First-principles data

crystal, symmetry, system, functional, remark, result, measured
TaNbRh2Pt2Zn2, C222, -, SevenNet-l3i5 (machine-learned potential), -, shear modulus (Hill average) 51.02 GPa; Young's modulus (Hill average) 141.2 GPa; Poisson's ratio (Hill average) 0.383; longitudinal speed of sound in a polycrystal 4.469 km/s; transverse speed of sound in a polycrystal 1.944 km/s; elastic Debye temperature 262.8 K, -
cubic Ga2O7Si2, Fd-3m, -, DFT-PBEsol, -, shear modulus (Hill average) 69.29 GPa; Young's modulus (Hill average) 190.8 GPa; elastic constant C11 519.1 GPa; elastic constant C12 129.0 GPa; elastic constant C44 28.58 GPa, -
hexagonal HfLi2, P6/mmm, -, rSCAN, -, energy of formation 0.40 eV/atom, -
trigonal As2F2HfO6, P-3m1, -, RS-DDH, -, calculated smallest direct gap 7.765 eV, -
orthorhombic BCu3Mg, Amm2, -, DFT-r2SCAN, -, energy of formation 0.20 eV/atom, -
Ta2MoPd, P4/mmm, -, DFT-r2SCAN, -, lowest optical phonon at the zone centre (negative if imaginary) 103.2 cm⁻¹, -
rhombohedral AsKTe2, R3m, -, GW (G₀W₀@r2SCAN), -, calculated smallest direct gap 1.741 eV, -
trigonal CdS4Se2Zn5, P3m1, [0001]–[11-20] shear strain: +2.25%, PET-MAD-S 1.6 (machine-learned potential), -, energy relative to the unstrained cell 0.777 meV/atom; shear stress 0.523 GPa, -
rhombohedral SbScSnTe4, R3m, under uniaxial strain of -1% in the [0001] direction, rVV10, -, "energy relative to the unstrained cell 0.449 meV/atom; uniaxial stress, positive in tension -0.452 GPa", -
tetragonal LiNaSe, P4/nmm, -, PET-OMat-S+D3(BJ) (machine-learned potential), without LO-TO splitting, top optical phonon 422 cm-1, -
cubic Al2PtRh, Fm-3m, -, SevenNet-0 (machine-learned potential), without LO-TO splitting, top optical phonon 247 cm-1, -
tetragonal CoCu5, P4/mmm, -, DFT-r2SCAN, -, lowest optical phonon at the zone centre (negative if imaginary) 89.31 cm⁻¹, -
Zr2SiAsTe2, P-4m2, -, DFT (LDA), -, lowest optical phonon at the zone centre (negative if imaginary) 70.34 cm⁻¹, -
PtCu2In, I-4m2, -, AM05, -, volume 14.6 Å³/atom, -
bcc Mo, -, under uniaxial strain of +1.5% in the [001] direction, LAK, -, volume 16.5 Å³/atom, unstrained Mo (Im-3m): volume = 15.57 Å³/atom (diffraction)
rhombohedral HRb, R3m, -, MS1, -, volume 27.8 Å³/atom, HRb (Fm-3m): volume = 27.50 Å³/atom (diffraction)
La2PtO2, I4/mmm, -, DFT-PBEsol, without LO-TO splitting, top optical phonon 465 cm-1, -
cubic GaIrMgTi, F-43m, -, DFT (LDA), -, elastic constant C44 122.1 GPa; Poisson's ratio (Hill average) 0.337, -
anatase-type O2Zr, I4_1/amd, under an applied pressure of 8 GPa, SCAN, -, calculated smallest direct gap 4.769 eV, "O2Zr (monoclinic, P21/c) at ambient pressure: smallest direct gap = 5.3 eV (electron energy loss spectroscopy)"
monoclinic Co3PtRu2Ta2, C2/m, -, OFR2, -, calculated band gap 0.00 eV, -
spinel In2O4Zn, Fd-3m, -, AM05, -, calculated band gap 1.29 eV, -
Ca2AsF, Pmmn, -, SevenNet-l3i5 (machine-learned potential), -, shear modulus (Hill average) 27.12 GPa; Young's modulus (Hill average) 68.51 GPa; highest zone-centre vibration of the computed cell 271.1 cm⁻¹; Poisson's ratio (Hill average) 0.263; longitudinal speed of sound in a polycrystal 5.186 km/s; transverse speed of sound in a polycrystal 2.940 km/s, -
tetragonal AuGaSe2, P4_2/m, +1% isotropic strain within the (110) plane, DFT-r2SCAN, without LO-TO splitting, top optical phonon 281 cm-1, -
AlGa3N2Sb2, P3m1, -, DFT-r2SCAN, -, volume 19.0 Å³/atom, -